First-principles data

Within PBEsol, ordered Hf0.25Ti0.75O2 (space group Immm, orthorhombic) (+1.5% (001) biaxial strain) is found to have a unit-cell edge length a of 6.114 Å, a b-axis length of 6.649 Å, a c-axis lattice parameter of 6.564 Å, a density of 5.602 g/cm3, a mean NN distance of 1.973 Å and a shortest O–neighbor distance in the first coordination shell of 1.962 Å. ScPb2TaO6 (space group Amm2, orthorhombic) (-2% (001) biaxial strain) was studied in PET-OMat-S (machine-learned potential) (remark: without LO-TO splitting), where its highest Γ-point phonon frequency equals 768 cm⁻¹. Measurements on unstrained ScPb2TaO6 (Fm-3m) find a highest zone-centre phonon of 823 cm⁻¹ (single crystal, Raman scattering). NaTl-type LiAl (+2% (111) biaxial strain) was studied in r2SCAN, where its lowest optical-branch frequency at the BZ center (negative for an imaginary mode) equals 250.8 cm⁻¹. Within PET-OMat-S (machine-learned potential), CaCdZnS3 (space group P3m1, trigonal) (-2% (0001) biaxial strain) is found to have an average volume per atom of 25 Å³ per atom.